C15 TaBe2 / DFT-r2SCAN / E_f -0.22 eV atom⁻¹
Ba3Sc4O9 (space group R-3m) / DFT-r2SCAN (remark: without LO-TO splitting) / top zone-centre optical mode 728 cm-1
Cu2CdSnSeS3 (space group Cm) / HSE06+D3 / E_f -0.50 eV atom⁻¹
Ag8InGa7O16 (space group R-3m) / DFT-HSE06 / V/N 12.4 Å³/atom
Y2Zr2N3 (space group C2/m), anion: N / DFT-r2SCAN / hydrolysis reaction energy ΔE for NH3 generation -3.85 eV per H₂O
BaCa2(AsO4)2 (space group C2/c), spin polarization neglected / r2SCAN+rVV10 / V/N 13.5 Å³/atom
chromium(II) phosphate (Cr3(PO4)2) (space group P21/c) / r2SCAN+U / V/N 11.8 Å³/atom
Be2PH (space group Pm) / DFT-HSE06 / E_f -0.23 eV atom⁻¹
CuIn5Se4S4 (space group F-43m) / the study of doping limits (r2SCAN, against HSE06's band edges) / depth of the n-type pinning level below the bottom of the conduction band -0.35 eV
MnIn31O32 (space group I4mm) / DFT-r2SCAN / V/N 18.1 Å³/atom
monoclinic hafnium oxide (space group P21/c), H_i / derived from HSE06, and from the study of a defect (r2SCAN, against HSE06's band edges) / defect formation energy of hydrogen in the +1 charge state at the hydrogen donor transition level 2.15 eV
Sr3Mn2O6 (space group I4/mmm) / DFT-HSE06 / calculated Eg^dir 2.56 eV
Zr5Pb3Si (space group P63/mcm), (0001) face / DFT-r2SCAN / workfunction 3.48 eV
Ti4V3Mn5 (space group Amm2), (1 0 1) face / DFT-r2SCAN / E_surf 2.42 J/m2
Na2GeSe3 (space group P21/c) / DFT-HSE06 / V/N 27.4 Å³/atom
scandium dioxide (ScO2) (space group C2/m), (1 1 -1) face / band alignment (HSE06, as a correction to r2SCAN+rVV10) (remark: about 0.6 eV more on a face of like energy) / HSE06 hole injection barrier from InP at the lowest-energy surface 1.56 eV
rh-indium oxide, (0001) face / DFT-r2SCAN / E_ads of intact H2O with the calculation's own functional -0.93 eV
Ca35AuN12Te18 (space group P1), (2-10) surface / r2SCAN+rVV10 / E_surf 0.72 J/m2
K2Y4Cu4Se9 (space group C2/m), (001) surface / DFT-r2SCAN / E_surf 0.41 J/m2
HfNbC (space group Pmn21), dilute Sr solute / DFT-r2SCAN / enthalpy of solution of Sr 4.10 eV / E_sol(Sr) at the solubility limit 4.10 eV / Sr solute misfit volume ΔV 8.8 Å3
calcium gallate (CaGa2O4) (space group P21) / DFT-r2SCAN / bulk modulus B0 57 GPa
MgZn2S3 (space group Cmc21), start: r²SCAN / GW (G₀W₀@r2SCAN) / calculated energy band gap 4.34 eV
BaPd2S4 (space group P21/m) / r2SCAN+rVV10 / V/N 22.0 Å³/atom
La4TaN5 (space group I4) / DFT-r2SCAN / magnetic moment per atom 0.00 μB/atom
Cu2ZnSiTe2S2 (space group Fmm2) / DFT-HSE06 / calculated Eg^dir 0.97 eV / bandgap calculated with spin–orbit coupling (SOC) 0.95 eV
Nb5Se2 (space group I4/mmm), (0 0 1) face / r2SCAN+D4 / E_surf 0.20 J/m2
Sn4Sb2P (space group R-3m) / r2SCAN+rVV10 / crystal density 6.58 g cm⁻³ / formation energy ΔEcp relative to the most competing phases 24 meV atom⁻¹ / atomization energy per atom 3.29 eV atom⁻¹ / DOS at the Fermi level 0.30 per eV per atom
zinc telluride (ZnTe), (1 1 0) face, against: water / band alignment in G0W0 (on r2SCAN's bands) / G₀W₀ ionisation potential (IP) 6.19 eV / G0W0 electron affinity 3.54 eV / G0W0 driving force for photocatalytic hydrogen evolution at pH 7 0.48 eV / depth of the G₀W₀ valence band maximum below the water oxidation level at pH 7 0.93 eV / lesser of the water reduction and oxidation margins at pH 7 from G_0W_0 band edges of the most stable face 0.48 eV; vs expt.: ionisation energy 5.76 eV ((110) face); ZnTe (F-43m): electron affinity 3.5 eV (approximate value)
NaBaCa (space group Imma) / r2SCAN+rVV10 / V/N 49.1 Å³/atom
ErTa3O9 (space group P21/m) / DFT-r2SCAN / bulk modulus B0 218 GPa
CaAg2 (space group Imma) / DFT-r2SCAN / E_f -0.28 eV atom⁻¹; vs expt.: formation enthalpy -72 kJ/mol (by solution calorimetry)
Pt3SnBi2 (space group Cmcm), (0 1 0) face / r2SCAN+rVV10 / E_surf 0.97 J/m2